{"formula": "cubic Hf3N4", "sg": "I-43d", "case": "+3% biaxial strain in the (110) plane", "xc": "GW (G0W0 from PBEsol)", "calculated direct gap E_g,dir [eV]": 1.641, "measured": "unstrained Hf3N4 (I-43d): band gap = 1.8 eV (at an unstated temperature, by x-ray absorption and emission)"}
{"formula": "KGaGeO4", "sg": "I-4", "case": "-1% uniaxial strain along [110]", "xc": "r2SCAN meta-GGA", "calculated direct gap E_g,dir [eV]": 2.691}
{"formula": "tetragonal silicon disulfide", "sg": "I-42d", "case": "strained +1.2% in shear between [110] and [001]", "xc": "HSE06 hybrid DFT", "calculated direct gap E_g,dir [eV]": 4.409, "energy difference ΔE with respect to the unstrained lattice [meV/atom]": 0.329, "τ_shear [GPa]": 0.389}
{"formula": "C20H8S2", "sg": "P21/c", "case": "at 6 GPa", "xc": "r²SCAN+D3(BJ)", "calculated direct gap E_g,dir [eV]": 1.995}